TaMoGe2Si2 (Amm2) / DFT (r2SCAN) / lattice parameter along the a axis 4.661 Å / lattice parameter b 4.669 Å / c-axis lattice parameter 8.136 Å / D_calc 8.972 g cm⁻³ / ⟨d_NN⟩ 2.674 Å
CoPt3Al4 (R3), at 4.5 GPa / DFT (r2SCAN) / lattice parameter along the a axis 6.770 Å / c-axis lattice parameter 8.234 Å / D_calc 11.46 g cm⁻³ / ⟨d_NN⟩ 2.474 Å / minimum first-shell distance around Pt 2.488 Å / maximum first-shell Pt–neighbour separation r_max 2.971 Å
Sn4PbS2Se3 (Imm2), at 2 GPa / DFT (r2SCAN) / lattice parameter along the a axis 4.171 Å / lattice parameter b 5.905 Å / c-axis lattice parameter 20.86 Å / D_calc 6.357 g cm⁻³ / ⟨d_NN⟩ 2.917 Å / minimum first-shell distance around Pb 2.951 Å
LaFeGe3 (I4mm), -0.75% biaxial strain in the (001) plane / DFT (r2SCAN) / lattice parameter along the a axis 4.307 Å / c-axis lattice parameter 10.02 Å / D_calc 7.370 g cm⁻³ / ⟨d_NN⟩ 2.460 Å / minimum first-shell distance around La 3.102 Å / maximum first-shell La–neighbour separation r_max 3.475 Å; vs experiment: unstrained LaFeGe3 (I4mm): a = 4.366, c = 9.973 Å (295 K, diffraction)
BiSbSe2Te (P21/m), at 3 GPa / r2SCAN+D3(BJ) / lattice parameter along the a axis 7.124 Å / lattice parameter b 4.112 Å / c-axis lattice parameter 9.806 Å / D_calc 7.340 g cm⁻³ / ⟨d_NN⟩ 2.814 Å
perovskite potassium tantalate / hybrid DFT (HSE06) / lattice parameter along the a axis 3.988 Å / D_calc 7.018 g cm⁻³ / ⟨d_NN⟩ 2.159 Å / mean bond length at the K site for 12-fold coordination 2.820 Å; vs experiment: a = 3.989 Å (perovskite, cubic, 298 K), density = 7.012 g/cm³ (cubic perovskite)
YAuAgGa (Imm2) / DFT (r2SCAN) / lattice parameter along the a axis 4.792 Å / lattice parameter b 4.790 Å / c-axis lattice parameter 6.812 Å / D_calc 9.843 g cm⁻³ / ⟨d_NN⟩ 2.938 Å / mean bond length at the Ga site for 8-fold coordination 2.939 Å
CaGeF6 (R-3) / DFT (r2SCAN) (remark: doubtful: two programs disagree under PBEsol) / lattice parameter along the a axis 5.294 Å; vs experiment: a = 5.41, c = 13.983 Å (powder X-ray diffraction)